MoW2(001) (space group I4/mmm, No. 139), 18.9 Å thick film / LDA / density of states within about 0.2 eV of the Fermi level 0.804 states/eV per atom
Co6Fe(11-20) (space group R-3m, No. 166), 4.9 Å thick film / GGA-PBEsol / work function 4.45 eV
CsF6Sb(11-20) (space group R-3, No. 148), 7.6 Å thick film / HSE06@PBE / electron affinity 3.36 eV
PtSi4Ti3 (space group Pm, No. 6), V_Ti^× (site 2 of 3), supercell size: 32 atoms / GGA-PBEsol / density of states within about 0.4 eV of the Fermi level 0.558 states/eV per atom
L10 CoNi(110) (space group P4/mmm, No. 123), 6.9 Å thick film / LDA / net moment 1.19 μB per atom
MgO2Zn (space group P4/mmm, No. 123), Cu_Mg, 1 out of 8 / GGA-PBEsol / lattice constant a 3.020 Å / lattice constant c 4.199 Å / mean distance from the doped site to its 6 nearest neighbours 2.139 Å / change in volume per atom 0.156 %
GePt2Si(100) (space group Pmma, No. 51), 5.0 Å thick film / GGA-PBE / surface energy 0.57 J/m²
Ba3SrNb2O9 (space group P-3m1), Mo substituting for Nb, 1 in 4 / GGA-PBE (remark: doubtful) / net spin moment of the cell 1 μB / largest spin moment on one atom 0.405 μB
D022 Al3V, N_i^×, supercell size: 36 atoms / GGA-PBE / largest shift of a host atom 0.086 Å
S2Se2SnW (space group P3m1, No. 156), V_Se^× (next to 3 W), supercell size: 24 atoms / rev-vdW-DF2 / mean outward shift of the defect site's first shell of neighbours -0.021 Å / largest shift of a host atom 0.316 Å
MgPb3 (space group P-6m2, No. 187) / PET-OMAD-S (machine-learned potential) / volume 28.0 Å³ per atom
IrNiGeSi (space group Pmm2), (110) surface, 4.5 Å film / LDA / work function 5.19 eV
WRe, (010) film, about 9 Å thick ({110} on the underlying cubic axes) / GGA-PBE / work function 5.01 eV
AlN (space group F-43m, No. 216) / LDA / calculated band gap 3.25 eV [experiment: band gap = 5.34 eV (zinc blende, indirect)]
CsCNS (space group Pnma), (100) surface, 8.2 Å film / TPSS (remark: doubtful: it includes the strain energy of another functional's geometry) / surface energy 0.05 J/m²
TiSi (space group Cmmm) / r²SCAN / density of states within about 0.4 eV of the Fermi level 0.558 states/eV per atom
Bi2S3, sheet / PBE0@PBE / calculated band gap 2.33 eV
Al3CoIrPt(110) (space group P4mm, No. 99), 6.1 Å thick film / GGA-PBE / density of states within about 0.2 eV of the Fermi level 0.735 states/eV per atom
MoW(100) (space group Cmmm, No. 65), 7.9 Å thick film / vdW-DF-cx / work function 3.53 eV
α-CdIn2Se4 / MACE-MPA-0 (machine-learned potential) / volume 30.8 Å³ per atom
BiSbSeTe2 (space group R3m, No. 160), sheet, 2L / LDA (remark: doubtful) / electron affinity 4.78 eV
GeSi7 (space group R3, No. 146), Si_Ge^×, supercell size: 32 atoms / optB88-vdW / density of states within about 0.4 eV of the Fermi level 0.112 states/eV per atom
CsCl-type AuMg / r²SCAN / volume 17.5 Å³ per atom [experiment: volume = 17.31 Å³/atom (diffraction)]
BaIP(010) (space group Cc, No. 9), 12.7 Å thick film / PBE0@PBE (remark: doubtful: the cells may differ in a second way, such as a distortion that only some of them made, so their differences needn't come from the stated change) / calculated smallest direct gap 1.393 eV